mu-Nb7Fe6 by WC => magnetic moment per atom 0.44 Bohr magnetons per atom
TiHfCN (P4/mmm, #123), +1.6% uniaxial deformation along [001], cell otherwise fixed by PBEsol => mean nearest-neighbor separation 2.220 Å, shortest Hf–neighbor distance in the first coordination shell 2.220 Å, maximum first-shell Hf–neighbour separation r_max 2.229 Å
WMoS3Te (P3m1, #156), (0001) in-plane biaxial strain of -1.5% by PBE+D3(BJ) (remark: without LO-TO splitting) => highest-frequency Γ mode without LO–TO splitting 459 cm-1
TiNbCSi (R3m, #160) by PBE => cell volume per atom 13.8 Å³ per atom
Sn3SiGe5C9 (P31m), -1% biaxial strain in the (0001) plane by PBEsol => cell volume per atom 12.8 Å³ per atom
Ga3Al3N5P (Cm) by PBEsol => cell volume per atom 12.3 Å³ per atom
Fe-Pt-Ni compound Fe2PtNi (Pmmm, #47), +1.6% biaxial (010) strain at constant perpendicular cell length by WC => magnetic moment per atom 1.62 Bohr magnetons per atom
Ga5Al5C6As2 (P3m1, #156), (0001) in-plane biaxial strain of +0.5% by PBEsol => mean density of states in a window of roughly ±0.4 eV centred on EF 0.107 states/eV per atom, E_strain 0.506 meV per atom, mean in-plane stress (negative in compression) 1.423 GPa
SnSSe (Cm, #8), (001) in-plane biaxial strain of +1.6% by PBE+D3(BJ) => cell volume per atom 24.4 Å³ per atom
Cr3SnO8 (Pmmm) by PET-OMat-S (machine-learned potential) (remark: without LO-TO splitting) => highest-frequency Γ mode without LO–TO splitting 774 cm-1
chromium molybdenum oxide CrMo3O12 (Pm, #6) by rev-vdW-DF2 => ΔHf -1.97 eV atom⁻¹
silver cobalt tin oxide Ag2CoSnO4 (C2/m, #12), ferromagnetic order by HSE03 => magnetic moment per atom 0.38 Bohr magnetons per atom
CuTaO3 (R-3c) by MACE-MPA-0 (machine-learned potential) => cell volume per atom 11.4 Å³ per atom
magnesium zinc telluride MgZn7Te8 (Pm, #6), uniaxially strained by +0.8% along [100] by PBEsol => CBM effective mass 0.10 m_e
α-quartz silicon dioxide (P3_121, #152) by HSE06@PBE => calculated minimum direct energy gap 7.987 eV; vs expt.: SiO2 (P42/mnm): optical gap = 8.75 eV (single crystal, 290 K, optical absorption threshold)
B-V2O5 (C2/c) by mBJ => CBM effective mass 1.50 m_e
Cs2PbGeI6 (Fm-3m, #225) by PBE => hole effective mass (harmonic mean over directions) 0.064 m_e
TiSO5 (Pnma), +1.6% biaxial strain in the (001) plane by r2SCAN => calculated minimum direct energy gap 2.563 eV
indium aluminum phosphide InAlP2 (R3m, #160) by r2SCAN => a-axis length 4.021 Å, unit-cell edge length c 39.52 Å, ρ 3.668 g/cm3, mean nearest-neighbor separation 2.427 Å, shortest Al–neighbor distance in the first coordination shell 2.356 Å, maximum first-shell Al–neighbour separation r_max 2.433 Å
bromellite (beryllia), +1.6% uniaxial deformation along [0001], cell otherwise fixed by PBEsol => E_strain 2.374 meV per atom, tension-positive uniaxial stress 7.347 GPa
SiGe5N8 (Pm, #6), (010) in-plane biaxial strain of +1.5% by LDA (remark: doubtful) => hole effective mass (harmonic mean over directions) 4.030 m_e
Cr6BSnSi (P-6, #174) by PET-OMat-S (machine-learned potential) => ΔHf -0.01 eV atom⁻¹
Y2Mn2O7 (Fd-3m) by vdW-DF-cx => hole effective mass (harmonic mean over directions) 1.939 m_e, largest atomic spin magnetic moment 2.755 μ_B
cadmium zinc telluride CdZnTe2 (R3m, #160), (0001) in-plane biaxial strain of -0.75% by bond-order (force field) (remark: without LO-TO splitting) => highest-frequency Γ mode without LO–TO splitting 228 cm-1
Cu2PbPAs (P4mm) by PBE => a-axis length 3.794 Å, unit-cell edge length c 7.429 Å, ρ 6.836 g/cm3, mean nearest-neighbor separation 2.536 Å, shortest P–neighbor distance in the first coordination shell 2.405 Å, maximum first-shell P–neighbour separation r_max 2.405 Å
sodium silver antimonide NaAg4Sb2 (R-3m, #166) by r2SCAN => cell volume per atom 22.9 Å³ per atom
Sn2GeSi (P-4m2) by PBE+D3 (remark: without LO-TO splitting) => highest-frequency Γ mode without LO–TO splitting 318 cm-1
LuGaPAs (Pmm2, #25), +1.6% biaxial (010) strain at constant perpendicular cell length by PBEsol => lowest ω_opt(Γ) (< 0 if imaginary) 55.10 cm-1
Lu2YN3 (Immm) by SevenNet-0 (machine-learned potential) => ΔHf -1.86 eV atom⁻¹
Sr2PVO6 (I4/mmm, #139) by r2SCAN => magnetic moment per atom 0.00 Bohr magnetons per atom
Ti-Mo-Fe compound Ti2MoFe (P2/m, #10) by EAM (force field) (remark: doubtful: it relaxed to a cell whose proportions differ from the given one's by over 8%) => incompressibility 143 GPa
hafnium tantalum carbide HfTa2C3 (Immm, #71) by PW91 => cell volume per atom 11.6 Å³ per atom